DFT results

With r2SCAN, we obtain for RhSn$_{2}$ [Cmce, No. 64] (+2% biaxial strain in the (010) plane, other dimensions held) a mean distance to the nearest neighbour of 2.793 Å, a shortest distance from Rh to its first shell of neighbours of 2.792 Å and a longest distance from Rh to its first shell of neighbours of 2.957 Å. With r2SCAN, we obtain for post-perovskite Ga$_{2}$O$_{3}$ a density of 6.715 g/cm³, a mean distance to the nearest neighbour of 1.956 Å, a lattice constant a of 2.782 Å, a lattice constant b of 9.265 Å, a lattice constant c of 7.193 Å and a mean distance from the Ga site to its 6 nearest neighbours of 2.030 Å. In the lab, Ga2O3 (α, R-3c) shows a density of 6.44 g/cm³ (X-ray density). Calculations on ZrNi$_{4}$Zn$_{2}$Ge [P4/mmm, No. 123] with PBEsol yield a bulk modulus of 167 GPa. Calculations on TiPt$_{2}$Al [Fm-3m, No. 225] with PET-OMat-S (machine-learned potential) yield a volume of 15 Å³/atom. Calculations on C10H12P2 [P-1] with rVV10 yield a lowest optical phonon at the zone centre (negative if imaginary) of 48.19 cm⁻¹. Calculations on MnPd4Pt [C2/m] (+1% biaxial strain in the (001) plane) with PBEsol+DMFT yield a theoretical band gap of 0.0 eV. Calculations on SnPtO$_{4}$ [I4$_{1}$md, No. 109] with r2SCAN yield a mean electron effective mass of 0.46 m_e. With PBEsol, we obtain for Ba$_{3}$GeBr$_{2}$ [Immm, No. 71] a volume of 37 Å³/atom. With OFR2, we obtain for Ag4NiIn3 [P2/m] (+3% biaxial strain in the (100) plane) a theoretical band gap of 0.0 eV. With PBEsol, we obtain for Ta5Mn4Ni [P4/mmm] (+3% biaxial strain in the (001) plane, other dimensions held) a density of states within about 0.2 eV of the Fermi level of 0.648 states/eV per atom, an energy relative to the unstrained cell of 41.73 meV/atom and a mean in-plane stress, positive in tension of 14.91 GPa. With PBEsol, we obtain for MgY$_{2}$HfO$_{6}$ [R-3, No. 148] a static dielectric constant of 18. With r2SCAN, we obtain for Sc$_{2}$FeVO$_{6}$ [R3, No. 146] (remark: doubtful) a density of states within about 0.2 eV of the Fermi level of 0.555 states/eV per atom. Calculations on Cd3Y4Fe2 [P2/m] with HSE06 (remark: doubtful: it relaxed to a cell whose proportions differ from the given one's by over 8%) yield a density of states within about 0.2 eV of the Fermi level of 0.576 states/eV per atom, a spin polarisation near the Fermi level of -8.88 % and a largest spin moment on one atom of 2.975 μB. Calculations on Rh$_{2}$Co$_{8}$Ni [C2/m, No. 12] with PBEsol yield a formation energy of 0.0 eV/atom. With PBEsol, we obtain for Na$_{2}$NiO$_{2}$ [Immm, No. 71] (-0.5% biaxial strain in the (100) plane) a volume of 12 Å³/atom. As measured, unstrained Na2NiO2 (Cmc21) has a volume of 11.84 Å³/atom (diffraction). With rVV10, we obtain for C50H48N6O2 [P-1] (remark: doubtful) a hole mass (harmonic mean over directions) of 6.256 m_e.